Ti in Fm-3m by r2SCAN meta-GGA => bulk modulus B$_{0}$ 112 GPa; vs lab value: Ti (hcp, P63/mmc): bulk modulus = 110 GPa
monoclinic ZrTiO$_{4}$ in #8, (001) in-plane biaxial strain of +2% by DFT-LDA => average electron effective mass 1.00 m₀
CuPt-ordered GaAlAs$_{2}$, uniaxially strained by +1.5% along [0001] by DFT (PBEsol) => lattice parameter a 4.011 Å, length of lattice vector c 19.99 Å, calculated density 4.410 g cm⁻³, mean nearest-neighbor separation 2.466 Å, smallest first-neighbour distance of arsenic 2.462 Å, maximum first-shell bond length around arsenic 2.486 Å
hexagonal CuSn in #191 by DFT-LDA => volume per atom 18.2 Å³ per atom; vs lab value: CuSn (P63/mmc): volume = 19.33 Å³/atom (diffraction)
Al2SbBi in R3m by DFT (PBE) => volume per atom 31.8 Å³ per atom
trigonal Ga$_{5}$In$_{3}$N$_{8}$ in #156 by DFT (PBE) => polycrystalline transverse sound velocity 3.482 km s⁻¹, Debye temperature (elastic) 487.0 K
orthorhombic GeSi$_{2}$O$_{6}$ in #21 by DFT-LDA => theoretical E$_{g}$^dir 4.562 eV
orthorhombic SbTaF$_{8}$ in #65 by HSE06@PBE => theoretical E$_{g}$^dir 4.130 eV
rhombohedral Sr$_{2}$Cl$_{2}$BrI in #160, (0001) in-plane biaxial strain of +2.4% by DFT (PBE) => average electron effective mass 0.35 m₀
trigonal MgZnO$_{2}$ in #156 by MACE-MPA-0 (machine-learned potential) => modulus of rigidity (Hill average) 43.37 GPa, isotropic Young's modulus in the Voigt–Reuss–Hill (VRH) scheme 116.7 GPa, total energy with respect to the R3m structure -9.99 meV atom⁻¹
orthorhombic ScTaO$_{4}$ in #65 by DFT (PBEsol) => directionally averaged hole effective mass (harmonic mean) 2.248 m₀
InAl2N3 in P3m1, -4.5% biaxial strain in the (0001) plane by GLLB-SC => theoretical band gap E$_{g}$ 1.88 eV
GeSiS4 in I-4, +1.5% uniaxial strain along [001] by PET-OMat-S (machine-learned potential) => volume per atom 24.5 Å³ per atom
Sr2CaTi3O9 in P4/mmm, at 6 GPa by DFT (PBEsol) => average electron effective mass 0.52 m₀
monoclinic Li$_{2}$CoRhO$_{4}$ in #12, (100) in-plane biaxial strain of -1.5% by DFT (PBE) => volume per atom 8.8 Å³ per atom
monoclinic Sc$_{3}$InN$_{4}$ in #12 by DFT (PBEsol) => volume per atom 11.5 Å³ per atom
monoclinic Li$_{3}$TaSe$_{2}$Te$_{2}$ in #9 by HSE06 hybrid DFT => theoretical band gap E$_{g}$ 2.78 eV
NiP3 in Im-3 by DFT (PBE) => density of electronic states g(E) within roughly 0.4 eV on either side of the Fermi level 0.446 states/eV per atom
VMnB4 in Pmmm by DFT (PBEsol) => theoretical band gap E$_{g}$ 0.00 eV
rhombohedral Zr$_{5}$C$_{2}$N$_{3}$ in #166, (0001) in-plane biaxial strain of +3% by r2SCAN meta-GGA => lattice parameter a 3.381 Å, length of lattice vector c 39.48 Å, calculated density 6.657 g cm⁻³, mean nearest-neighbor separation 2.339 Å, smallest first-neighbour distance of carbon 2.341 Å, maximum first-shell bond length around carbon 2.349 Å
Ge2BiSb3Te8 in Pm, +2.25% shear strain between [100] and [010] by DFT (PBEsol) => strain energy 1.301 meV atom⁻¹, shear component of the stress tensor 0.569 GPa
LaVS4 in P2/m by DFT-LDA => net magnetic moment μ 0.30 μB per atom
monoclinic CoNiGeSi in #6, uniaxially strained by -2.4% along [100] by DFT (PBEsol) => density of electronic states g(E) within roughly 0.2 eV on either side of the Fermi level 0.312 states/eV per atom, strain energy 2.216 meV atom⁻¹, applied uniaxial stress (σ > 0 for tension) -2.396 GPa
cubic V$_{3}$O$_{4}$ in #227, +2.4% biaxial (001) strain at constant perpendicular cell length by DFT (PBEsol) => mean nearest-neighbor separation 1.965 Å, maximum first-shell bond length around vanadium 2.051 Å
hexagonal K$_{5}$AgSe$_{3}$ in #189 by r2SCAN meta-GGA => volume per atom 36.5 Å³ per atom
LaCu3Pt2 in P6/mmm, -1.6% uniaxial strain along [1-100] by PET-OMat-S (machine-learned potential) => strain energy 1.584 meV atom⁻¹, applied uniaxial stress (σ > 0 for tension) -1.885 GPa
tetragonal Ni$_{12}$HgAl$_{3}$ in #123 by PET-OMat-S (machine-learned potential) => bulk modulus B$_{0}$ 176 GPa
monoclinic BaGa$_{2}$As$_{2}$ in #14 by WC => theoretical band gap E$_{g}$ 1.30 eV
LiBiTi2O6 in R3, +3% biaxial strain in the (0001) plane, other dimensions held by DFT (PBEsol) => strain energy 16.95 meV atom⁻¹, mean in-plane stress σ$_{∥}$ (positive = tensile) 7.986 GPa
trigonal HfZrN$_{2}$ in #156 by PET-MAD-S 1.6 (machine-learned potential) => modulus of rigidity (Hill average) 172.9 GPa, isotropic Young's modulus in the Voigt–Reuss–Hill (VRH) scheme 412.8 GPa, frequency of the highest optical mode at Γ in the computed cell 641.6 cm^-1, ΔE relative to the P$\bar{6}$m2 ordered structure (17% unlike pairs) -5.355 meV atom⁻¹, ν$_{H}$ 0.194, isotropic aggregate V$_{P}$ 6.586 km s⁻¹
cubic Mg$_{4}$GeSiO$_{8}$ in #216 by rigid-ion Morse (force field) => bulk modulus B$_{0}$ 174 GPa
orthorhombic AgCd$_{2}$InS$_{4}$ in #31 by PET-MAD-S 1.6 (machine-learned potential) => modulus of rigidity (Hill average) 13.56 GPa, isotropic Young's modulus in the Voigt–Reuss–Hill (VRH) scheme 37.72 GPa, ν$_{H}$ 0.391, isotropic aggregate V$_{P}$ 3.978 km s⁻¹, polycrystalline transverse sound velocity 1.685 km s⁻¹, Debye temperature (elastic) 193.9 K